With PBEsol, we obtain for Sr$_{3}$SnTi$_{2}$O$_{9}$ in Cmmm ((001) in-plane biaxial strain of +2.4%) a maximum first-shell Ti–neighbour separation r$_{max}$ of 2.012 Å and a strain along the (001) plane normal of -1.319 %.
With PBE, we obtain for Cu2GaAlO4 in P-3m1 (+3% biaxial strain in the (0001) plane, other dimensions held) an E$_{strained}$ − E$_{unstrained}$ of 18.40 meV atom⁻¹ and an average in-plane normal stress (+ tensile, − compressive) of 8.499 GPa.
When unstrained MgAl2C2 (P-3m1) is measured, the volume is 11.49 Å³/atom (298 K, diffraction). Calculations on T2-MgAl$_{2}$C$_{2}$ in P$\bar{3}$m1 ((0001) in-plane biaxial strain of +2.4%) with PBE yield a cell volume per atom of 12.1 Å³ per atom.
With PBE, we obtain for Li$_{4}$CoF$_{7}$ in F$\bar{4}$3m (remark: doubtful) a net magnetization of 0.33 μB/atom.
With HSE06@PBE, we obtain for Li$_{2}$TaNbO$_{6}$ in Fm$\bar{3}$m (2.5 GPa) a computed bandgap of 3.86 eV.
Calculations on CaMg4Y in F-43m with PBEsol yield an E$_{f}$ of -0.09 eV/atom.
Calculations on Hf$_{4}$ZrN$_{5}$ in R$\bar{3}$m (9 GPa) with PBEsol yield a computed bandgap of 0.00 eV.
With PBE, we obtain for K$_{2}$PtBr$_{4}$ in P4/mmm ((001) in-plane biaxial strain of +2.4%) (remark: doubtful) a directional harmonic mean hole mass ⟨1/m$_{h}$*⟩⁻¹ of 4.479 m0.